DFT results

r2SCAN gives C₆H₅N₃ (Pna2₁) a volume of 11 Å³ per atom.
r2SCAN gives Ta2Nb3O12 (Pbcn) a volume of 18 Å³ per atom.
r2SCAN predicts that Gd₂ZrO₅ (Pnma) has a volume of 15 Å³ per atom.
r2SCAN+rVV10 gives LaAsTe (Pnma) a volume of 28 Å³ per atom. As measured, it has a volume of 28.05 Å³/atom (153 K, diffraction).
r2SCAN gives ZnBeO₂ (I4̄2d) a volume of 9 Å³ per atom.
r2SCAN predicts that Ca₂TmCu₆Ge₆ (Fmmm) has a volume of 17 Å³ per atom.
HSE06 predicts that Ba5Ge2N6 (C2/c) has a volume of 20 Å³ per atom.
r2SCAN+rVV10 gives InAlS₃ (P6₁) a volume of 23 Å³ per atom.
r2SCAN gives Zn16SnSi7O40 (Cm) a volume of 14 Å³ per atom.
r2SCAN gives Gd₃Ni₆Al₂ (Im3̄m) a volume of 16 Å³ per atom. Experimentally, it has a volume of 16.43 Å³/atom (diffraction).
r2SCAN predicts that GeSiON₂ (Cm) has a volume of 13 Å³ per atom.
r2SCAN predicts that MgCdZn2Te4 (I-42m) has a volume of 32 Å³ per atom.
HSEsol predicts that Na₅YO₄ (Pbca) has a volume of 15 Å³ per atom.
r2SCAN+rVV10 predicts that InTe2 (P-3m1) has a volume of 30 Å³ per atom.
PBEsol gives RhPd₂ (P3̄m1) a volume of 14 Å³ per atom.
r2SCAN gives AgSbN₂ (I4̄2d) a volume of 15 Å³ per atom.
r2SCANh predicts that Ba₃GaN₃ (P6₃/m) has a volume of 23 Å³ per atom.
r2SCAN gives Mn₂Fe₃Al₄ (I4/mmm) a volume of 13 Å³ per atom.
r2SCAN+rVV10 gives bcc strontium a volume of 54 Å³ per atom. In the lab, Sr (Fm-3m) shows a volume of 56.32 Å³/atom (diffraction).
HSE06 predicts that BaSrHfZrO₆ (F4̄3m) has a volume of 14 Å³ per atom.
optB86b-vdW gives 1T-titanium(IV) telluride (P3̄m1) a volume of 26 Å³ per atom. In the lab, TiTe2 (P-3m1) shows a volume of 26.76 Å³/atom (diffraction).
r2SCAN+rVV10 gives ZnAlGeAs3 (Cm) a volume of 22 Å³ per atom.
r2SCAN gives Mg₃HfCu₈ (P3m1) a volume of 14 Å³ per atom.
r2SCAN+rVV10 gives Nd₂PdTe₃ (Pnma) a volume of 28 Å³ per atom.
r2SCANh gives Zr₇SnO₈Se₈ (R3) a volume of 17 Å³ per atom.
HSE06 gives cadmium thiogermanate (Cc) a volume of 24 Å³ per atom. As measured, Cd4GeS6 (Cc) has a volume of 23.09 Å³/atom (diffraction).
r2SCANh predicts that Ag12Al11SbSe12S12 (P1) has a volume of 23 Å³ per atom.
r2SCAN+rVV10 predicts that Na3PS4 (I-43m) (no spin) has a volume of 21 Å³ per atom. Experiment gives Na3PS4 (P-421c) a volume of 21.44 Å³/atom (300 K, diffraction).
r2SCAN predicts that Tm₂TiO₅ (Pnma) has a volume of 13 Å³ per atom.
r2SCAN+rVV10 gives NiV₂S₄ (P3̄m1) a volume of 15 Å³ per atom.
r2SCAN gives Sm2(CN2)3 (R-3c) a volume of 18 Å³ per atom.
r2SCAN predicts that MnCo4Ga3 (Pmmm) has a volume of 12 Å³ per atom.